With B3LYP, we obtain for ZnV2O6 (C2) (-0.75% biaxial strain in the (100) plane) a calculated smallest direct gap of 4.442 eV. Experimentally, unstrained ZnV2O6 (C2/m) has a smallest direct gap of 2.6 eV (powder, diffuse reflectance).
With r2SCAN0, we obtain for Ga2Al2As3Bi (Fmm2, orthorhombic) a calculated smallest direct gap of 1.903 eV.
With DFT-HSE06, we obtain for AgInTe2 (I-42m) (-1% biaxial strain in the (110) plane) a calculated smallest direct gap of 1.709 eV. In the lab, unstrained AgInTe2 (I-42d) shows a smallest direct gap of 1.12 eV (300 K, absorption).
With RS-DDH, we obtain for rock-salt AgCl (Fm-3m, cubic) (ε = +1.6% along [111], all other strain components zero) a calculated smallest direct gap of 4.972 eV. Measurements on unstrained AgCl (Fm-3m) find a smallest direct gap of 5.1 eV (roughly, at an unstated temperature, from the absorption edge).
With r2SCAN+rVV10, we obtain for the magnesium lead tin telluride MgPb3Sn2Te6 (C2/m, monoclinic) a calculated smallest direct gap of 0.793 eV.
Calculations on 4H-Ge (P63/mmc) (+1.2% biaxial strain in the (11-20) plane) with HSE12s yield a calculated smallest direct gap of 0.536 eV, a strain-induced change in total energy of 3.587 meV atom⁻¹ and an average in-plane normal stress (+ tensile, − compressive) of 2.122 GPa.
With GW (G0W0 from r2SCAN), we obtain for the sodium cadmium aluminum selenide NaCd2AlSe4 (I-4, tetragonal) (pressure: 2 GPa) a calculated smallest direct gap of 2.920 eV.
With DFT-HSE06, we obtain for the yttrium molybdenum oxide Y6MoO12 (R-3, rhombohedral) (+1.5% uniaxial strain parallel to [11-20]) a calculated smallest direct gap of 3.713 eV.
Calculations on Zn5S2SeTe2 (R3m) (+0.5% uniaxial strain along [1-100]) with GW (G0W0 from PBEsol) yield a calculated smallest direct gap of 1.182 eV.
Calculations on Be6ZnS2Se5 (R3m, rhombohedral) with PBE0 yield a calculated smallest direct gap of 4.470 eV.
With B3LYP, we obtain for BaHfAs2O8 (P-3) a calculated smallest direct gap of 6.348 eV.
Calculations on CuGaC4N4 (P-43m, cubic) with DFT-HSE06 yield a calculated smallest direct gap of 4.790 eV.